At the r²SCAN level, Ir$_{Ta}$ (site 1 of 2) in triclinic bismuth orthotantalate (P$\bar{1}$) (1 out of 4) (remark: doubtful) shows a largest spin moment on one atom of 0.815 μB.
At the optB86b-vdW level, orthorhombic copper metagermanate (remark: not the ground state; doubtful) shows a calculated widest gap near the Fermi level of 0.448 eV. As measured, it has a band gap of 3.5 eV (orthorhombic chain germanate, optical absorption).
At the r²SCAN+rVV10 level, O$_{i}$[0] in tetragonal TaMo (P4/nmm) (supercell size: 32 atoms, chemical potential limit: Ta-rich) (remark: doubtful: it includes the strain energy of another functional's geometry) shows a formation energy of -2.08 eV.
At the HSE06 level, In$_{Zn}$ in monoclinic Rb$_2$CaZn$_2$S$_4$ (C2/m) (1 out of 8) shows a calculated widest gap near the Fermi level of 1.877 eV, a calculated gap between filled and empty levels of 0.736 eV, a net spin moment of the cell of 1 μB and a largest spin moment on one atom of 0.210 μB.